Experimentally, NbAs2 (monoclinic, C2/m) has a density of 7.41 g/cm³. Calculations on niobium diarsenide (I4/mmm, tetragonal) with PBE+D3(BJ) yield a theoretical density of 8.293 g/cm³, an average nearest-neighbor distance of 2.750 Å, an a of 3.391 Å, a lattice parameter c of 8.454 Å and a ⟨d⟩ from the Nb site to its 8 NNs of 2.763 Å.

As measured, unstrained LaN (Fm-3m) has a density of 6.73 g/cm³. Calculations on rock-salt lanthanum nitride (Fm-3m, cubic) (under biaxial strain of +3% in the (001) plane) with DFT-PBEsol yield a theoretical density of 6.751 g/cm³, an average nearest-neighbor distance of 2.571 Å, a distance from lanthanum to the closest atom in its first coordination shell of 2.571 Å, a longest La bond length in the first coordination shell of 2.704 Å and a strain perpendicular to the (001) plane of -2.062 %.

Experimentally, Ta (Im-3m) has a density of 16.65 g/cm³ (initial density of shock-compression samples). With DFT-PBEsol, we obtain for Ta (Fm-3m) a theoretical density of 16.52 g/cm³, an average nearest-neighbor distance of 2.952 Å, an a of 4.174 Å and a ⟨d⟩ from the Ta site to its 12 NNs of 2.952 Å.

Calculations on PtNi3Si4 (R3, rhombohedral) with DFT-PBE yield a theoretical density of 8.045 g/cm³, an average nearest-neighbor distance of 2.388 Å, an a of 6.567 Å, a lattice parameter c of 8.016 Å and a ⟨d⟩ from the Pt site to its 7 NNs of 2.537 Å.

With DFT-r2SCAN, we obtain for LuSc2AlN4 (I-4m2, tetragonal) a theoretical density of 6.372 g/cm³, an average nearest-neighbor distance of 2.171 Å, an a of 4.520 Å, a lattice parameter c of 8.876 Å and a ⟨d⟩ from the Lu site to its 6 NNs of 2.263 Å.

Calculations on HfSi2O6 (C222, orthorhombic) with DFT-PBEsol yield a theoretical density of 3.598 g/cm³, an average nearest-neighbor distance of 1.657 Å, an a of 5.189 Å and a lattice parameter c of 5.983 Å.

With DFT-PBE, we obtain for GeWO5 (Amm2, orthorhombic) a theoretical density of 6.221 g/cm³, an average nearest-neighbor distance of 1.877 Å, an a of 3.727 Å, a lattice constant b of 3.769 Å, a lattice parameter c of 12.79 Å and a ⟨d⟩ from the Ge site to its 5 NNs of 1.913 Å.

Calculations on Sn2O3 (Cmcm) with rev-vdW-DF2 yield a theoretical density of 6.564 g/cm³, an average nearest-neighbor distance of 2.151 Å, an a of 3.212 Å, a lattice constant b of 11.15 Å, a lattice parameter c of 8.064 Å and an average Sn-site bond length (first coordination sphere) of 2.459 Å.

Calculations on Ag3In (P-6m2) with DFT-PBEsol yield a theoretical density of 10.03 g/cm³, an average nearest-neighbor distance of 2.868 Å, an a of 3.010 Å, a lattice parameter c of 9.254 Å and a d_min(Ag–any atom) of 2.843 Å.

With DFT-PBEsol, we obtain for CuPt-ordered InGaSb2 a theoretical density of 5.628 g/cm³, an average nearest-neighbor distance of 2.693 Å, an a of 4.465 Å, a lattice parameter c of 21.95 Å and a d_min(Ga–any atom) of 2.646 Å.

With DFT-PBEsol, we obtain for KLaSn2O6 (I-42m, tetragonal) a theoretical density of 6.413 g/cm³, an average nearest-neighbor distance of 2.166 Å, an a of 5.658 Å, a lattice parameter c of 8.274 Å and a ⟨d⟩ from the Sn site to its 6 NNs of 2.064 Å.

In experiments on YBi (Fm-3m), a = 6.261 Å. With DFT-PBEsol, we obtain for rock-salt YBi (Fm-3m) a theoretical density of 8.152 g/cm³, an average nearest-neighbor distance of 3.119 Å, an a of 6.238 Å and a ⟨d⟩ from the Bi site to its 6 NNs of 3.119 Å.

As measured, ScS (Fm-3m) has a density of 3.66 g/cm³ (x-ray) and a = 5.192 Å (NaCl type). Calculations on rock-salt ScS (Fm-3m) with DFT-PBE yield a theoretical density of 3.593 g/cm³, an average nearest-neighbor distance of 2.611 Å, an a of 5.222 Å and a ⟨d⟩ from the S site to its 6 NNs of 2.611 Å.

Calculations on Cu2TeSe (P3m1, trigonal) with DFT (LDA) yield a theoretical density of 6.815 g/cm³, an average nearest-neighbor distance of 2.431 Å, an a of 3.952 Å, a lattice parameter c of 18.03 Å and an average Te-site bond length (first coordination sphere) of 2.522 Å.

Calculations on CoCu (P4/mmm, tetragonal) with DFT-PBEsol yield a theoretical density of 9.325 g/cm³ and an average nearest-neighbor distance of 2.426 Å.

With DFT-PBEsol, we obtain for Pb2SiGe3 (P3m1, trigonal) a theoretical density of 6.556 g/cm³, an average nearest-neighbor distance of 2.507 Å, an a of 4.275 Å, a lattice parameter c of 10.57 Å and a ⟨d⟩ from the Pb site to its 4 NNs of 2.740 Å.

Calculations on CdCu3O4 (Pm, monoclinic) with DFT-PBEsol yield a theoretical density of 6.418 g/cm³, an average nearest-neighbor distance of 1.941 Å, an a of 5.192 Å, a lattice constant b of 3.318 Å, a lattice parameter c of 5.565 Å and a lattice parameter β (conventional cell) of 97.87 °.

As measured, PtSi (orthorhombic, Pnma) has a density of 12.4 g/cm³ (298 K). With DFT-PBE, we obtain for PtSi (P63mc) a theoretical density of 9.481 g/cm³, an average nearest-neighbor distance of 2.344 Å, an a of 3.592 Å, a lattice parameter c of 6.995 Å and a d_min(Pt–any atom) of 2.344 Å.

Calculations on NaHHf2O5 (Cm, monoclinic) with r2SCAN+D3(BJ) yield a theoretical density of 6.793 g/cm³, an average nearest-neighbor distance of 1.803 Å, an a of 17.75 Å, a lattice constant b of 3.785 Å, a lattice parameter c of 3.378 Å and a lattice parameter β (conventional cell) of 96.82 °.

Calculations on SnSiO4 (F-43m, cubic) with DFT-PBEsol yield a theoretical density of 2.595 g/cm³, an average nearest-neighbor distance of 1.670 Å, an a of 8.141 Å and a ⟨d⟩ from the Sn site to its 4 NNs of 1.901 Å.

With DFT-PBE, we obtain for LaZn2B (P6222, hexagonal) a theoretical density of 6.116 g/cm³, an average nearest-neighbor distance of 2.367 Å, an a of 5.448 Å, a lattice parameter c of 8.888 Å and a ⟨d⟩ from the Zn site to its 2 NNs of 2.134 Å.

With DFT-PBE, we obtain for GaAl2PAs2 (Imm2) a theoretical density of 3.721 g/cm³, an average nearest-neighbor distance of 2.418 Å, an a of 4.002 Å, a lattice constant b of 12.00 Å, a lattice parameter c of 5.659 Å and a ⟨d⟩ from the Ga site to its 4 NNs of 2.451 Å.

In experiments on ScN (Fm-3m), the density is 4.21 g/cm³ (cubic, theoretical (fully dense) density) and a = 4.498 Å (powder X-ray diffraction). With DFT-r2SCAN, we obtain for rock-salt ScN (Fm-3m) a theoretical density of 4.270 g/cm³, an average nearest-neighbor distance of 2.255 Å, an a of 4.510 Å and a ⟨d⟩ from the Sc site to its 6 NNs of 2.255 Å.

Calculations on LiCu6Cd (P4/mmm) with DFT-PBEsol yield a theoretical density of 8.443 g/cm³, an a of 3.685 Å and a ⟨d⟩ from the Cu site to its 12 NNs of 2.592 Å.